MACE-MPA-0 (machine-learned potential) predicts that W-site Fe (FeW) in WThB4 (Cmmm) (1 in 4) has a substitution energy E_sub of 0.13 eV.
CHGNet 0.3.0 (machine-learned potential) gives HZO (P2_1/c) a mean atomic volume of 13.0 Å³/atom.
HSE06 predicts that a two-dimensional (2D) nanosheet of InAgCl4 (C2/m) (1 layer) has a computed Eg of 3.51 eV.
PBE predicts that a two-dimensional (2D) nanosheet of Ga4In4Se3STe4 (remark: doubtful) has a CBM depth below vacuum of 3.88 eV.
rVV10 predicts that Sn4Ge4Te9S3 (P1) has an enthalpy of mixing ΔH_mix from the P21/c end members SnGeS3 and SnGeTe3 of 12.06 meV/atom.
AM05 gives Al substituting for Sn in SrSnO3 (R-3) (1 in 6) a net spin magnetisation per cell of 1 μ_B and a maximum site-projected spin moment of 0.163 μ_B.
Experimentally, CaHBr (P4/nmm) has a volume of 19.62 Å³/atom (diffraction). PBE+D3(BJ) gives calcium hydride bromide (P4/nmm) a mean atomic volume of 19.0 Å³/atom.
HSE06@PBE gives the (100) surface of Pb2Si3C5 (C2) (11.2 Å film) a computed minimum direct energy gap of 1.490 eV.
revPBE predicts that an AlGa2N3(010) slab (Imm2) (19.1 Å film) has a CBM depth below vacuum of 3.63 eV.
Experimentally, KF (Fm-3m) has an ionisation energy of 10.44 eV (photoelectric threshold). PBEsol predicts that a rock salt potassium fluoride(110) slab (3.8 Å film) has an E_vac − E_VBM of 5.86 eV.
PBE predicts that a two-dimensional (2D) nanosheet of CdI2-type hafnium diselenide (1 layer) has an E_vac − E_VBM of 5.47 eV.
PBE predicts that Ba-site La (LaBa) in SrBa2O3 (P-3m1) (12.5% La) (remark: doubtful) has a net spin magnetisation per cell of 0.332 μ_B and a maximum site-projected spin moment of 0.033 μ_B.
r2SCAN gives a (11-20) film of TaN (about 7 Å thick) a work function Φ of 4.59 eV.
When BeBr2 (Ibam) is measured, the formation enthalpy is -355.7 kJ/mol (powder, 298.15 K, evaluated thermochemical table). PBE+D3(BJ) gives SiS2-type beryllium bromide a formation energy per atom of -1.18 eV per atom.
rev-vdW-DF2 gives MoSTe (P3m1) an a of 3.349 Å and a cell length c of 26.34 Å.
PBEsol+D3(BJ) predicts that O-site P (PO) in a sheet of tin dioxide (7.14% P) (remark: doubtful) has an E_vac − E_VBM of 6.94 eV.
Experimentally, bulk GaP (zinc blende, F-43m) has a band gap of 2.26 eV (indirect). HSE06 predicts that a gallium phosphide(110) slab (5.8 Å film) has a computed Eg of 1.12 eV.
PBEsol gives a NbTa(010) slab (Cmmm) (13.9 Å film) a work function Φ of 4.71 eV.
r2SCAN gives a zinc blende magnesium oxide(110) slab (11.4 Å film) a mean NN distance of 1.934 Å, a slab thickness between the outermost nuclei of 9.567 Å and a shortest nearest-neighbor distance of 1.868 Å.
PBEsol+D3 predicts that a BiMg2(010) slab (Amm2) (7.1 Å film) has a computed Eg of 0.00 eV.
r2SCAN gives the (10-10) surface of PtZnSn2 (P-3m1) (15.2 Å film) (remark: doubtful: it includes the strain energy of another functional's geometry) a surface energy of 0.73 J/m².
r2SCAN predicts that the (100) surface of HfSiO4 (Pmn21) (8.9 Å film) has an E_vac − E_VBM of 5.99 eV.
PBEsol predicts that a neutral P vacancy (VP) (site 5 of 5) in Al3Ga3P5As (P3m1) (36-atom cell) (remark: doubtful) has a net spin magnetisation per cell of 0.253 μ_B and a maximum site-projected spin moment of 0.028 μ_B.
Experimentally, BN (cubic, F-43m) has an electron affinity of -0.3 eV. LDA gives a two-dimensional (2D) nanosheet of boron nitride (P-6m2) (1 layer) (remark: doubtful: the pseudopotential, basis or grid may have caused an error) a CBM depth below vacuum of 1.59 eV.